Relaxed structures from a DFT study of vanadium (V, which isn't a vacancy) on Dy's site in Dy2O3 (Ia-3)

They can include metastable forms and reference structures, such as a clean host or a free molecule. Learned potentials proposed many of the starting structures, and made any amorphous part.

A periodic cell (Dy31O48V, charge -4, atomic moments summing to 3.2 μB), relaxed in r2SCAN with forces of up to 0.10 eV/Å left:
80
Lattice="0 0 -10.5989 0 10.5989 0 10.5989 0 0" pbc="T T T"
Dy 10.57 5.313 -10.591
Dy 7.977 7.619 -10.576
Dy 5.288 0.011 -10.522
Dy 5.182 5.443 -10.497
Dy 2.718 8.312 -10.444
O 4.003 1.562 -9.842
O 6.775 3.973 -9.561
O 1.39 6.71 -9.625
O 9.112 9.251 -9.564
O 9.553 1.529 -9.257
O 1.038 3.823 -9.254
O 6.421 6.857 -9.2
O 1.348 9.703 -9.223
O 6.718 1.065 -9.096
O 3.891 4.222 -9.091
O 9.222 6.317 -9.114
O 4.211 9.293 -9.076
Dy 5.258 2.622 -8.326
Dy 0.13 8.067 -8.222
Dy 2.321 5.384 -8.03
Dy 8.294 10.592 -7.954
Dy 7.618 5.315 -7.949
Dy 0.069 2.609 -7.627
Dy 5.164 7.922 -7.622
V 2.633 9.996 -7.62
O 1.441 1.028 -6.851
O 9.239 4.208 -6.815
O 6.68 9.567 -6.827
O 6.388 3.831 -6.686
O 3.871 6.272 -6.701
O 0.909 6.621 -6.713
O 9.454 9.07 -6.684
O 4.421 1.659 -6.561
O 9.147 1.345 -6.369
O 1.519 3.881 -6.347
O 6.758 6.665 -6.338
O 3.965 9.166 -6.127
Dy 5.323 0.035 -5.361
Dy 2.694 2.262 -5.357
Dy 2.52 7.665 -5.436
Dy 0.154 10.46 -5.423
Dy 7.95 2.96 -5.336
Dy 0.007 5.233 -5.313
Dy 5.269 5.292 -5.299
Dy 7.913 8.279 -5.314
O 9.07 6.632 -4.262
O 6.832 1.389 -4.231
O 3.792 3.908 -4.242
O 1.513 9.186 -4.127
O 1.072 1.451 -3.953
O 9.513 3.765 -3.935
O 4.294 6.787 -3.923
O 6.373 9.125 -3.92
O 3.952 1.031 -3.763
O 6.663 4.237 -3.802
O 1.336 6.332 -3.84
O 9.243 9.512 -3.817
Dy 5.292 2.656 -2.964
Dy 0.001 7.938 -2.977
Dy 2.991 5.345 -2.692
Dy 7.627 10.597 -2.663
Dy 8.25 5.295 -2.648
Dy 2.327 10.575 -2.618
Dy 0.007 2.634 -2.355
Dy 5.287 7.969 -2.328
O 1.342 4.275 -1.554
O 9.219 1.081 -1.532
O 6.649 6.37 -1.482
O 6.374 1.505 -1.381
O 4.248 3.894 -1.391
O 9.524 6.779 -1.388
O 1.023 9.09 -1.363
O 3.946 9.556 -1.436
O 1.484 1.397 -1.085
O 9.087 3.927 -1.073
O 3.764 6.728 -1.127
O 6.831 9.232 -1.055
Dy 0.006 0.005 -0.03
Dy 7.93 2.339 -0.005
Dy 2.666 3.012 -0.036

A periodic cell (Dy31O48V, charge -3, atomic moments summing to 2.6 μB), relaxed in r2SCAN with forces of up to 0.14 eV/Å left:
80
Lattice="0 0 -10.5989 0 10.5989 0 10.5989 0 0" pbc="T T T"
Dy 5.281 5.338 -10.59
Dy 10.587 5.322 -10.585
Dy 7.969 7.618 -10.569
Dy 5.265 0.003 -10.517
Dy 2.639 8.355 -10.547
O 3.976 1.551 -9.791
O 6.793 3.955 -9.577
O 1.495 6.688 -9.575
O 9.105 9.248 -9.564
O 9.542 1.518 -9.252
O 1.036 3.807 -9.245
O 6.338 6.827 -9.217
O 1.341 9.689 -9.238
O 6.697 1.054 -9.09
O 3.909 4.306 -9.117
O 9.221 6.326 -9.115
O 4.198 9.119 -9.141
Dy 5.258 2.63 -8.319
Dy 0.137 8.066 -8.21
Dy 2.271 5.293 -7.957
Dy 8.293 10.594 -7.953
Dy 7.612 5.317 -7.945
Dy 0.043 2.594 -7.619
Dy 5.255 7.993 -7.565
V 2.61 9.992 -7.616
O 1.435 1.041 -6.854
O 9.232 4.218 -6.81
O 3.891 6.322 -6.804
O 6.682 9.573 -6.806
O 6.38 3.848 -6.695
O 0.922 6.615 -6.704
O 9.449 9.068 -6.686
O 4.43 1.677 -6.552
O 9.135 1.345 -6.371
O 1.506 3.878 -6.346
O 6.774 6.679 -6.333
O 3.971 9.184 -6.141
Dy 2.688 2.26 -5.357
Dy 2.522 7.679 -5.443
Dy 0.157 10.458 -5.43
Dy 5.319 0.053 -5.34
Dy 7.946 2.967 -5.338
Dy 10.594 5.24 -5.297
Dy 5.261 5.303 -5.315
Dy 7.933 8.289 -5.288
O 3.783 3.926 -4.253
O 9.084 6.638 -4.254
O 6.834 1.393 -4.224
O 1.515 9.187 -4.126
O 1.069 1.461 -3.956
O 9.51 3.767 -3.931
O 4.288 6.79 -3.917
O 6.368 9.127 -3.908
O 3.946 1.042 -3.772
O 6.66 4.256 -3.817
O 1.344 6.334 -3.835
O 9.243 9.515 -3.809
Dy 5.298 2.652 -2.988
Dy -0.001 7.942 -2.982
Dy 2.995 5.349 -2.688
Dy 8.271 5.291 -2.653
Dy 7.621 10.596 -2.655
Dy 2.315 0.004 -2.643
Dy 0.009 2.64 -2.351
Dy 5.288 7.976 -2.314
O 9.215 1.086 -1.532
O 1.354 4.285 -1.543
O 6.668 6.354 -1.497
O 3.928 9.566 -1.46
O 6.352 1.495 -1.376
O 4.266 3.87 -1.406
O 9.536 6.79 -1.373
O 1.02 9.105 -1.369
O 1.482 1.406 -1.079
O 9.101 3.931 -1.056
O 3.795 6.709 -1.039
O 6.813 9.226 -1.04
Dy 10.588 0.019 -0.026
Dy 7.934 2.319 -0.01
Dy 2.663 3.018 -0.032

A periodic cell (Dy31O48V, charge +1, atomic moments summing to 0.9 μB), relaxed in r2SCAN with forces of up to 0.12 eV/Å left:
80
Lattice="0 0 -10.5989 0 10.5989 0 10.5989 0 0" pbc="T T T"
Dy 0.034 0.044 -10.578
Dy 2.606 2.989 -10.587
Dy 5.298 5.285 -10.597
Dy 7.96 7.621 -10.589
Dy 2.681 8.319 -10.572
Dy 5.302 10.574 -10.581
O 9.168 9.243 -9.552
O 6.791 3.931 -9.547
O 1.503 6.704 -9.541
O 3.536 1.194 -9.284
O 9.542 1.506 -9.223
O 1.032 3.825 -9.235
O 6.327 6.814 -9.226
O 4.262 9.157 -9.216
O 6.642 1.052 -9.1
O 3.918 4.196 -9.095
O 9.234 6.375 -9.086
O 1.544 9.668 -8.968
Dy 0.033 7.968 -8.277
Dy 5.285 2.628 -8.242
V 2.944 0.001 -7.951
Dy 8.296 0 -7.952
Dy 2.31 5.299 -7.951
Dy 7.615 5.3 -7.951
Dy 5.286 7.972 -7.661
Dy 0.034 2.631 -7.626
O 1.545 0.932 -6.935
O 9.234 4.224 -6.818
O 3.917 6.404 -6.809
O 6.642 9.548 -6.801
O 4.262 1.441 -6.687
O 6.328 3.785 -6.676
O 1.032 6.774 -6.668
O 9.542 9.093 -6.68
O 3.534 9.404 -6.62
O 9.168 1.356 -6.351
O 1.503 3.895 -6.361
O 6.79 6.668 -6.355
Dy 5.302 0.025 -5.32
Dy 2.681 2.28 -5.332
Dy 7.96 2.978 -5.313
Dy 5.297 5.314 -5.306
Dy 10.592 5.28 -5.305
Dy 2.607 7.61 -5.316
Dy 7.942 8.28 -5.305
Dy 0.034 10.555 -5.324
O 6.779 1.353 -4.291
O 3.802 3.922 -4.265
O 9.111 6.671 -4.252
O 1.518 9.217 -4.239
O 1.051 1.487 -3.979
O 9.546 3.794 -3.934
O 4.239 6.819 -3.946
O 6.341 9.104 -3.927
O 3.932 1.031 -3.819
O 6.671 4.25 -3.819
O 1.38 6.348 -3.827
O 9.248 9.564 -3.821
Dy 5.293 2.652 -2.997
Dy 0.002 7.95 -2.977
Dy 2.316 0 -2.652
Dy 7.609 0.001 -2.652
Dy 2.991 5.3 -2.652
Dy 8.283 5.299 -2.652
Dy 0.001 2.648 -2.327
Dy 5.292 7.948 -2.306
O 9.248 1.035 -1.483
O 1.38 4.251 -1.478
O 6.671 6.35 -1.486
O 3.932 9.569 -1.485
O 6.34 1.495 -1.376
O 4.239 3.78 -1.358
O 9.546 6.805 -1.371
O 1.05 9.113 -1.325
O 1.518 1.383 -1.066
O 9.112 3.929 -1.051
O 3.803 6.677 -1.039
O 6.779 9.246 -1.013
Dy 7.942 2.319 0
Dy 10.593 5.319 0

A periodic cell (Dy31O48V, charge +2), relaxed in r2SCAN with forces of up to 0.21 eV/Å left:
80
Lattice="0 0 -10.5989 0 10.5989 0 10.5989 0 0" pbc="T T T"
O 6.779 3.938 -9.571
O 1.473 6.718 -9.56
O 9.167 9.237 -9.575
O 9.528 1.504 -9.261
O 1.012 3.84 -9.269
O 6.314 6.818 -9.257
O 4.211 9.114 -9.28
O 3.498 1.128 -9.193
O 6.619 1.052 -9.125
O 3.9 4.177 -9.121
O 9.213 6.366 -9.118
O 1.546 9.677 -8.947
Dy 10.565 7.91 -8.291
Dy 5.291 2.646 -8.235
Dy 8.281 0.002 -7.979
Dy 2.301 5.301 -7.98
Dy 7.589 5.31 -7.975
V 2.792 10.546 -8.024
Dy 10.578 2.683 -7.67
Dy 5.277 7.976 -7.709
O 1.611 0.882 -7.048
O 9.224 4.24 -6.854
O 3.898 6.429 -6.836
O 6.619 9.558 -6.83
O 6.348 3.826 -6.708
O 1.013 6.761 -6.691
O 9.529 9.1 -6.701
O 3.509 9.482 -6.731
O 4.357 1.616 -6.566
O 9.175 1.366 -6.389
O 1.483 3.874 -6.402
O 6.762 6.69 -6.388
Dy 5.309 0.073 -5.34
Dy 2.707 2.332 -5.32
Dy 7.944 2.987 -5.337
Dy 5.29 5.324 -5.336
Dy 10.575 5.277 -5.325
Dy 2.577 7.597 -5.33
Dy 7.913 8.281 -5.333
Dy 10.577 10.546 -5.296
O 6.787 1.364 -4.301
O 3.788 3.938 -4.277
O 9.098 6.675 -4.284
O 1.508 9.221 -4.279
O 1.04 1.486 -4.012
O 9.531 3.796 -3.963
O 4.218 6.824 -3.977
O 6.654 4.256 -3.851
O 1.37 6.35 -3.856
O 6.334 9.114 -3.949
O 3.928 1.037 -3.812
O 9.236 9.569 -3.838
Dy 5.288 2.66 -3.008
Dy 10.584 7.942 -3.003
Dy 2.311 0.004 -2.679
Dy 7.586 0.002 -2.678
Dy 2.979 5.3 -2.679
Dy 8.264 5.302 -2.684
Dy 10.585 2.658 -2.365
Dy 5.286 7.944 -2.349
O 9.229 1.041 -1.521
O 1.369 4.248 -1.502
O 6.655 6.348 -1.512
O 3.925 9.557 -1.522
O 6.318 1.486 -1.393
O 4.22 3.78 -1.379
O 9.53 6.807 -1.403
O 1.034 9.109 -1.348
O 1.506 1.378 -1.076
O 9.096 3.927 -1.086
O 3.787 6.669 -1.073
O 6.768 9.244 -1.033
Dy 10.561 0.052 -0.069
Dy 7.912 2.331 -0.025
Dy 2.576 3.007 -0.028
Dy 5.288 5.278 -0.024
Dy 10.569 5.319 -0.039
Dy 7.94 7.615 -0.027
Dy 2.68 8.269 -0.047
Dy 5.306 10.543 -0.013

A periodic cell (Dy31O48V, charge +1, atomic moments summing to 0.9 μB), relaxed in r2SCAN with forces of up to 0.34 eV/Å left:
80
Lattice="0 0 -10.5989 0 10.5989 0 10.5989 0 0" pbc="T T T"
Dy 0.029 0.037 -10.579
Dy 2.599 2.979 -10.587
Dy 5.29 5.276 -10.596
Dy 7.951 7.612 -10.59
Dy 2.683 8.306 -10.577
Dy 5.291 10.554 -10.588
O 9.159 9.236 -9.552
O 6.775 3.914 -9.548
O 1.497 6.697 -9.541
O 3.529 1.18 -9.282
O 4.308 9.076 -9.279
O 9.53 1.5 -9.223
O 1.021 3.816 -9.235
O 6.335 6.788 -9.222
O 6.631 1.039 -9.105
O 3.908 4.187 -9.095
O 9.23 6.366 -9.087
O 1.544 9.668 -8.962
Dy 0.028 7.964 -8.28
Dy 5.273 2.616 -8.245
Dy 2.302 5.292 -7.952
Dy 7.603 5.29 -7.955
Dy 8.285 10.591 -7.953
V 2.906 0.037 -7.916
Dy 5.277 7.963 -7.673
Dy 0.014 2.634 -7.628
O 1.532 0.925 -6.949
O 9.225 4.217 -6.817
O 3.909 6.396 -6.812
O 6.632 9.541 -6.803
O 4.231 1.445 -6.681
O 6.319 3.776 -6.675
O 1.024 6.768 -6.67
O 9.533 9.086 -6.68
O 3.525 9.402 -6.63
O 9.158 1.35 -6.353
O 1.489 3.889 -6.363
O 6.788 6.655 -6.352
Dy 5.29 0.019 -5.323
Dy 2.671 2.291 -5.316
Dy 7.949 2.972 -5.312
Dy 5.29 5.31 -5.31
Dy 10.58 5.277 -5.305
Dy 2.599 7.602 -5.318
Dy 7.929 8.271 -5.309
Dy 0.011 10.546 -5.316
O 6.768 1.347 -4.295
O 3.793 3.918 -4.264
O 9.101 6.665 -4.252
O 1.508 9.209 -4.245
O 1.037 1.48 -3.982
O 9.537 3.79 -3.933
O 4.231 6.812 -3.949
O 6.328 9.099 -3.935
O 3.923 1.029 -3.818
O 6.661 4.244 -3.819
O 1.37 6.343 -3.827
O 9.238 9.556 -3.824
Dy 5.286 2.645 -2.996
Dy 10.59 7.942 -2.975
Dy 2.981 5.293 -2.652
Dy 8.273 5.292 -2.652
Dy 2.305 10.591 -2.654
Dy 7.6 10.593 -2.654
Dy 10.589 2.643 -2.327
Dy 5.286 7.939 -2.311
O 9.24 1.028 -1.485
O 1.371 4.242 -1.48
O 6.662 6.34 -1.484
O 3.923 9.561 -1.505
O 6.334 1.486 -1.382
O 4.23 3.769 -1.357
O 9.537 6.797 -1.37
O 1.04 9.109 -1.329
O 1.509 1.376 -1.068
O 9.101 3.922 -1.051
O 3.794 6.665 -1.045
O 6.778 9.236 -1.025
Dy 7.931 2.309 -0.003
Dy 10.585 5.313 -0.001

A periodic cell (Dy31O48V, charge -1, atomic moments summing to 2.7 μB), relaxed in r2SCAN with forces of up to 0.17 eV/Å left:
80
Lattice="0 0 -10.5989 0 10.5989 0 10.5989 0 0" pbc="T T T"
Dy 0.052 0.027 -10.557
Dy 5.261 0.016 -10.558
Dy 2.644 2.98 -10.585
Dy 5.291 5.301 -10.594
Dy 7.948 7.62 -10.589
Dy 2.659 8.338 -10.553
O 3.771 1.376 -9.582
O 6.788 3.928 -9.56
O 1.504 6.681 -9.554
O 9.127 9.239 -9.557
O 9.546 1.505 -9.224
O 1.032 3.817 -9.231
O 6.333 6.806 -9.225
O 4.258 9.142 -9.196
O 6.677 1.046 -9.102
O 3.917 4.258 -9.1
O 9.23 6.36 -9.096
O 1.422 9.586 -9.084
Dy 5.259 2.607 -8.299
Dy 0.043 7.986 -8.289
Dy 8.296 0 -7.951
Dy 2.299 5.299 -7.951
Dy 7.599 5.3 -7.951
V 3.027 10.597 -7.951
Dy 0.044 2.613 -7.613
Dy 5.26 7.992 -7.604
O 1.421 1.012 -6.818
O 9.23 4.239 -6.808
O 3.916 6.343 -6.803
O 6.677 9.553 -6.8
O 4.26 1.458 -6.706
O 6.333 3.794 -6.679
O 1.032 6.782 -6.671
O 9.546 9.094 -6.678
O 9.126 1.36 -6.345
O 1.504 3.917 -6.348
O 6.787 6.671 -6.343
O 3.767 9.226 -6.325
Dy 2.659 2.261 -5.351
Dy 7.948 2.979 -5.314
Dy 5.29 5.298 -5.31
Dy 10.596 5.289 -5.305
Dy 2.643 7.62 -5.318
Dy 7.944 8.293 -5.3
Dy 0.052 10.572 -5.345
Dy 5.261 10.584 -5.345
O 6.79 1.37 -4.264
O 3.798 3.918 -4.267
O 9.1 6.668 -4.255
O 1.493 9.214 -4.231
O 1.042 1.487 -3.946
O 9.542 3.799 -3.933
O 4.251 6.797 -3.93
O 6.342 9.097 -3.928
O 3.922 1.037 -3.816
O 6.668 4.254 -3.811
O 1.36 6.338 -3.799
O 9.23 9.553 -3.812
Dy 5.292 2.641 -3.004
Dy 10.596 7.955 -2.984
Dy 2.304 0 -2.652
Dy 7.602 0.001 -2.652
Dy 2.989 5.3 -2.652
Dy 8.285 5.299 -2.652
Dy 10.596 2.644 -2.32
Dy 5.292 7.958 -2.3
O 9.23 1.045 -1.492
O 1.36 4.261 -1.505
O 6.669 6.345 -1.493
O 3.922 9.563 -1.488
O 6.342 1.503 -1.376
O 4.251 3.803 -1.375
O 9.543 6.8 -1.371
O 1.041 9.113 -1.357
O 1.493 1.386 -1.073
O 9.1 3.931 -1.048
O 3.798 6.68 -1.038
O 6.79 9.23 -1.041
Dy 7.945 2.305 -0.003
Dy 10.597 5.309 0.001

A periodic cell (Dy63O96V, charge +2), relaxed in r2SCAN:
160
Lattice="-10.5989 -10.5989 0 -10.5989 0 -10.5989 0 -10.5989 -10.5989" pbc="T T T"
O -11.999 -11.97 -20.14
O -14.849 -14.412 -19.822
O -17.285 -17.042 -19.698
Dy -13.591 -15.906 -18.545
Dy -12.883 -10.599 -18.548
Dy -15.894 -13.248 -18.207
Dy -10.608 -7.905 -18.234
O -9.006 -9.694 -17.602
O -17.263 -14.868 -17.402
O -14.504 -11.646 -17.399
O -14.853 -17.404 -17.266
O -11.624 -12.098 -17.266
O -16.92 -19.664 -17.201
O -19.709 -17.325 -16.966
O -11.999 -9.228 -16.957
O -14.397 -14.532 -16.937
Dy -15.881 -21.134 -15.902
Dy -13.239 -18.21 -15.898
Dy -15.889 -15.891 -15.891
Dy -18.548 -13.592 -15.902
Dy -13.248 -12.918 -15.901
Dy -10.607 -10.643 -15.86
Dy -7.89 -8.267 -15.877
Dy -10.598 -5.298 -15.892
O -14.418 -19.839 -14.876
O -9.066 -11.965 -14.862
O -14.384 -9.227 -14.861
O -17.392 -17.272 -14.847
O -12.083 -14.526 -14.847
O -9.546 -9.106 -14.584
O -11.64 -17.403 -14.521
O -16.944 -14.405 -14.53
O -14.829 -12.097 -14.523
O -11.649 -6.796 -14.535
O -14.521 -16.953 -14.398
O -19.829 -14.857 -14.403
O -9.207 -14.842 -14.421
O -11.941 -11.63 -14.41
O -6.662 -9.556 -14.386
Dy -15.888 -18.543 -13.571
Dy -10.591 -13.257 -13.578
Dy -2.993 -10.613 -13.251
Dy -18.213 -15.898 -13.249
Dy -12.906 -15.899 -13.249
Dy -13.592 -10.586 -13.247
Dy -8.28 -10.594 -13.23
Dy -12.91 -5.299 -13.248
Dy -10.591 -18.541 -12.92
Dy -15.888 -13.254 -12.926
Dy -5.299 -13.251 -12.896
Dy -10.602 -7.949 -12.918
O -11.942 -20.167 -12.086
O -9.207 -16.955 -12.076
O -14.522 -14.845 -12.1
O -17.26 -11.642 -12.112
O -6.664 -11.643 -12.088
O -11.977 -9.55 -12.1
O -9.23 -6.341 -12.095
O -11.64 -14.394 -11.976
O -9.551 -12.091 -11.974
O -14.879 -9.114 -11.965
O -4.23 -9.102 -11.974
O -6.345 -6.793 -11.967
O -11.649 -3.802 -11.962
O -20.144 -12.091 -11.913
O -12.082 -17.271 -11.651
O -17.392 -14.525 -11.651
O -9.108 -9.218 -11.655
O -6.79 -14.538 -11.64
O -14.417 -11.958 -11.621
O -3.785 -11.971 -11.636
O -12.092 -6.674 -11.642
Dy -10.607 -21.153 -10.637
Dy -8 -18.195 -10.601
Dy -15.889 -15.907 -10.606
Dy -10.604 -15.876 -10.601
Dy -13.239 -13.588 -10.599
Dy -18.489 -12.931 -10.619
Dy -7.945 -12.905 -10.592
Dy -15.88 -10.663 -10.596
Dy -10.603 -10.595 -10.596
Dy -5.293 -10.598 -10.59
Dy -13.265 -8.287 -10.598
Dy -2.649 -8.28 -10.597
Dy -7.95 -7.606 -10.596
Dy -15.894 -5.319 -10.588
Dy -10.598 -5.301 -10.606
Dy -13.244 -2.99 -10.593
O -12.103 -11.965 -9.553
O -6.788 -9.222 -9.557
O -3.798 -6.666 -9.561
O -9.093 -14.529 -9.548
O -14.41 -6.683 -9.533
O -9.11 -3.873 -9.531
O -16.918 -12.134 -9.298
O -9.571 -17.376 -9.243
O -14.853 -14.393 -9.232
O -6.337 -12.093 -9.225
O -17.693 -9.482 -9.178
O -11.67 -9.104 -9.223
O -1.025 -9.1 -9.231
O -9.549 -6.778 -9.224
O -11.971 -14.844 -9.11
O -9.228 -11.642 -9.104
O -14.585 -9.556 -9.102
O -3.905 -9.552 -9.099
O -6.664 -6.329 -9.095
O -11.961 -4.248 -9.076
O -9.005 -0.906 -8.894
Dy -10.598 -13.243 -8.286
Dy -5.295 -7.95 -8.29
Dy -10.608 -2.694 -8.263
Dy -15.899 -7.966 -8.212
Dy -8.284 -5.297 -7.95
Dy -2.993 -5.292 -7.952
Dy -8.284 -15.902 -7.948
V -18.396 -10.599 -7.948
Dy -12.925 -10.599 -7.949
Dy -7.604 -10.599 -7.949
Dy -5.3 -2.634 -7.687
Dy -10.598 -7.955 -7.612
O -14.585 -11.643 -6.797
O -9.228 -9.556 -6.795
O -11.971 -6.354 -6.789
O -1.362 -6.351 -6.823
O -6.685 -4.156 -6.799
O -9.549 -14.42 -6.675
O -11.67 -12.094 -6.676
O -6.337 -9.105 -6.674
O -4.25 -6.786 -6.675
O -9.57 -3.822 -6.656
O -7.093 -1.118 -6.719
O -9.093 -6.669 -6.35
O -3.811 -3.916 -6.365
O -6.788 -11.976 -6.342
O -12.103 -9.233 -6.345
Dy -13.264 -12.911 -5.301
Dy -10.603 -10.603 -5.303
Dy -5.293 -10.601 -5.309
Dy -7.944 -8.293 -5.306
Dy -2.645 -7.609 -5.304
Dy -10.604 -5.322 -5.298
Dy -5.295 -5.281 -5.311
Dy -7.999 -3.004 -5.298
O -6.79 -6.66 -4.258
O -1.493 -3.925 -4.257
O -9.107 -11.98 -4.244
O -9.55 -9.107 -3.925
O -6.358 -3.772 -3.944
O -4.279 -1.486 -3.932
O -11.976 -11.648 -3.798
O -6.664 -9.555 -3.811
O -3.926 -6.335 -3.822
Dy -10.602 -13.248 -2.98
Dy -5.299 -7.947 -3.002
Dy -8.279 -10.605 -2.668
Dy -7.592 -5.299 -2.65
O -3.926 -4.265 -1.478
O -6.358 -6.827 -1.356
O -9.066 -9.233 -1.036

A periodic cell (Dy63O96V, atomic moments summing to 1.9 μB), relaxed in r2SCAN:
160
Lattice="-10.5989 -10.5989 0 -10.5989 0 -10.5989 0 -10.5989 -10.5989" pbc="T T T"
Dy -21.151 -21.17 -21.163
O -12.044 -11.962 -20.149
O -14.847 -14.402 -19.825
O -17.273 -16.963 -19.699
Dy -13.59 -15.902 -18.548
Dy -12.891 -10.599 -18.548
Dy -15.892 -13.25 -18.204
Dy -10.556 -7.974 -18.215
O -9.112 -9.635 -17.486
O -17.269 -14.854 -17.397
O -14.516 -11.642 -17.395
O -16.959 -19.765 -17.307
O -14.87 -17.41 -17.268
O -11.638 -12.104 -17.273
O -19.691 -17.291 -16.953
O -14.402 -14.53 -16.939
O -12.045 -9.235 -16.946
Dy -13.255 -18.214 -15.898
Dy -15.9 -15.902 -15.895
Dy -18.548 -13.594 -15.898
Dy -13.242 -12.905 -15.896
Dy -15.892 -10.599 -15.898
Dy -10.552 -10.626 -15.933
Dy -7.928 -8.329 -15.939
Dy -10.593 -5.309 -15.902
O -14.421 -19.838 -14.874
O -17.396 -17.283 -14.865
O -12.094 -14.526 -14.851
O -14.393 -9.227 -14.855
O -9.09 -11.976 -14.841
O -9.55 -9.109 -14.56
O -11.646 -17.398 -14.526
O -16.943 -14.402 -14.523
O -14.848 -12.094 -14.52
O -11.642 -6.795 -14.53
O -14.527 -16.95 -14.401
O -19.825 -14.855 -14.402
O -9.221 -14.849 -14.411
O -11.955 -11.633 -14.416
O -6.673 -9.565 -14.417
Dy -15.904 -18.556 -13.6
Dy -10.596 -13.247 -13.591
Dy -2.991 -10.6 -13.256
Dy -18.203 -15.898 -13.249
Dy -12.909 -15.898 -13.248
Dy -13.589 -10.597 -13.242
Dy -8.289 -10.596 -13.248
Dy -12.905 -5.299 -13.248
Dy -10.596 -18.549 -12.906
Dy -5.294 -13.251 -12.903
Dy -15.903 -13.241 -12.898
Dy -10.596 -7.951 -12.918
O -11.955 -20.163 -12.081
O -9.221 -16.947 -12.087
O -14.527 -14.847 -12.097
O -17.272 -11.632 -12.08
O -6.667 -11.642 -12.094
O -11.971 -9.55 -12.094
O -9.226 -6.342 -12.095
O -11.646 -14.398 -11.971
O -9.553 -12.093 -11.968
O -14.864 -9.097 -11.964
O -4.249 -9.103 -11.977
O -6.344 -6.795 -11.974
O -11.642 -3.803 -11.967
O -20.149 -12.089 -11.937
O -9.102 -9.221 -11.652
O -12.093 -17.27 -11.647
O -17.396 -14.514 -11.632
O -6.792 -14.529 -11.644
O -14.421 -11.959 -11.624
O -3.794 -11.97 -11.641
O -12.088 -6.669 -11.643
Dy -7.955 -18.228 -10.574
Dy -15.9 -15.895 -10.602
Dy -10.6 -15.896 -10.601
Dy -13.254 -13.582 -10.598
Dy -18.526 -12.869 -10.558
Dy -7.946 -12.905 -10.598
Dy -15.929 -10.59 -10.56
Dy -10.597 -10.594 -10.597
Dy -5.293 -10.598 -10.599
Dy -13.254 -8.286 -10.597
Dy -2.643 -8.293 -10.601
Dy -7.949 -7.603 -10.6
Dy -15.895 -5.31 -10.595
Dy -10.593 -5.289 -10.595
Dy -13.232 -2.984 -10.589
O -9.102 -14.525 -9.555
O -12.094 -11.966 -9.555
O -6.791 -9.225 -9.557
O -3.802 -6.667 -9.558
O -14.406 -6.675 -9.548
O -9.092 -3.906 -9.543
O -17.517 -9.309 -9.423
O -9.557 -17.392 -9.232
O -14.871 -14.386 -9.229
O -6.338 -12.095 -9.226
O -16.959 -12.031 -9.19
O -11.649 -9.101 -9.224
O -1.039 -9.093 -9.224
O -9.553 -6.789 -9.225
O -11.976 -14.846 -9.105
O -9.223 -11.641 -9.102
O -3.917 -9.556 -9.101
O -14.537 -9.547 -9.1
O -6.67 -6.343 -9.1
O -11.956 -4.24 -9.087
O -9.11 -0.963 -9.01
Dy -10.599 -13.247 -8.292
Dy -15.929 -7.982 -8.269
Dy -5.293 -7.948 -8.293
Dy -10.556 -2.625 -8.282
Dy -8.289 -15.9 -7.953
V -18.21 -10.6 -7.949
Dy -12.913 -10.598 -7.949
Dy -7.601 -10.598 -7.949
Dy -8.289 -5.298 -7.945
Dy -2.991 -5.295 -7.949
Dy -10.598 -7.951 -7.605
Dy -5.33 -2.617 -7.629
O -14.538 -11.651 -6.798
O -9.223 -9.556 -6.796
O -11.976 -6.352 -6.793
O -1.357 -6.358 -6.811
O -6.674 -4.233 -6.798
O -9.553 -14.408 -6.673
O -11.649 -12.096 -6.674
O -6.338 -9.102 -6.672
O -4.248 -6.795 -6.672
O -9.557 -3.806 -6.666
O -6.92 -1.289 -6.477
O -3.807 -3.924 -6.351
O -6.791 -11.972 -6.342
O -12.094 -9.232 -6.343
O -9.101 -6.673 -6.343
Dy -13.254 -12.912 -5.301
Dy -10.597 -10.603 -5.301
Dy -7.946 -8.292 -5.299
Dy -2.634 -7.614 -5.308
Dy -10.6 -5.301 -5.297
Dy -5.296 -5.288 -5.303
Dy -7.955 -2.969 -5.324
Dy -5.33 -0.008 -5.338
O -6.792 -6.668 -4.254
O -1.489 -3.929 -4.255
O -9.102 -11.976 -4.247
O -9.552 -9.105 -3.93
O -6.348 -3.783 -3.939
O -4.265 -1.502 -3.934
O -11.97 -11.647 -3.804
O -6.667 -9.555 -3.804
O -3.92 -6.342 -3.811
Dy -10.596 -13.246 -2.98
Dy -5.294 -7.946 -2.994
Dy -8.289 -10.602 -2.649
Dy -7.607 -5.299 -2.65
O -3.92 -4.256 -1.488
O -6.348 -6.815 -1.36
O -9.09 -9.222 -1.057
